Q: What does WC give for monoclinic AsB5N2Sb2 (space group #5)?
A: The calculated energy gap is 0.81 eV.

Q: What does PBE0 give for Na4TeO5 (space group P-1)?
A: The calculated energy gap is 4.52 eV.

Q: What does HSE06@PBE give for trigonal Al5GaN6 (space group #157) (-1.5% [0001] uniaxial strain)?
A: The calculated energy gap is 5.12 eV.

Task: estimate the B3LYP result for orthorhombic O8Si3Zr (space group #65).
Answer: calculated energy gap 5.12 eV

Task: estimate the GW (G₀W₀@PBE) result for rock-salt lead sulfide.
Answer: calculated energy gap 0.74 eV
Measurements on it find a band gap of 0.41 eV (cubic, 298 K).

Task: estimate the DFT-HSE06 result for a sheet of WS2 (+3% biaxial strain in its plane).
Answer: calculated energy gap 1.80 eV

Task: estimate the DFT-PBE result for rhombohedral ordered Ge1.5Si1.5N4 (space group #166) (uniaxial ε_[0001] = +2.4%, ε⊥ = 0).
Answer: calculated energy gap 2.35 eV

Q: What does GW (G₀W₀@PBE) give for alpha-tin selenide (space group #62)?
A: The calculated energy gap is 0.80 eV.
Experimentally, SnSe (Pnma) has a band gap of 0.88 eV (polycrystal, 95% dense, UV-Vis-NIR reflectance).

Q: What does DFT-PBEsol give for hexagonal ordered Hf0.5Zr0.5N (space group #187) (+0.8% [1-100] uniaxial strain)?
A: The calculated energy gap is 0.00 eV.

Q: What does DFT-PBEsol give for trigonal N6Sc5Y (space group #164) (under biaxial strain of +1.2% in the (0001) plane)?
A: The calculated energy gap is 0.00 eV.

Task: estimate the DFT-PBE result for cinnabar-type CdTe (space group P3121) (+3% biaxial strain in the (10-10) plane).
Answer: calculated energy gap 0.00 eV
In the lab, unstrained CdTe (F-43m) shows a band gap of 1.49 eV (300 K).

Q: What does HSE06@PBE give for hexagonal Ga2MgO6Si (space group #187) (under 3 GPa)?
A: The calculated energy gap is 2.27 eV.

Q: What does DFT (LDA) give for a nanosheet of FePTe3 (+4% in-plane uniaxial strain perpendicular to the shortest lattice vector) (remark: doubtful: the gap is so narrow that the bands may be crossed or inverted)?
A: The calculated energy gap is 0.02 eV.

Task: estimate the DFT (LDA) result for rhombohedral ordered Si0.5Ge0.3Sn0.2 (space group #160) (under 2 GPa).
Answer: calculated energy gap 0.00 eV

Task: estimate the DFT-r2SCAN result for cubic CaMoO3 (at the lattice parameters of SrMoO3).
Answer: calculated energy gap 0.00 eV

Q: What does PBE+U give for monoclinic ordered Hf0.25Ti0.75O2 (space group #10)?
A: The calculated energy gap is 2.33 eV.

Task: estimate the DFT-HSE06 result for tetragonal ordered PbHf0.5Ti0.5O3 (space group #99).
Answer: calculated energy gap 3.78 eV

Task: estimate the HSE06@PBE result for rhombohedral yttrium oxyfluoride (space group #166).
Answer: calculated energy gap 6.85 eV
Experiment gives YOF (R-3m) a band gap of 7.2 eV (powder).

Q: What does DFT-PBEsol give for orthorhombic ordered YRe2Si0.5Ge0.5C (space group #38) (under biaxial strain of +0.8% in the (001) plane)?
A: The calculated energy gap is 0.00 eV.

Task: estimate the r2SCAN+rVV10 result for a nanosheet of SeTeV (uniaxial strain εxx = +1%, x ∥ shortest lattice vector).
Answer: calculated energy gap 0.49 eV

Q: What does DFT-HSE06 give for orthorhombic GeHf3O8 (space group #65)?
A: The calculated energy gap is 4.22 eV.

Task: estimate the HSE06@PBE result for monoclinic GeHfN8Si4 (space group #6) (+0.75% [010] uniaxial strain).
Answer: calculated energy gap 4.16 eV

Task: estimate the DFT-PBEsol result for a nanosheet of SSeZr.
Answer: calculated energy gap 0.56 eV

Task: estimate the HSEsol result for Al5InGa2Sb2As6 (space group Pm) (+2% uniaxial strain along [010], other dimensions held).
Answer: calculated energy gap 1.32 eV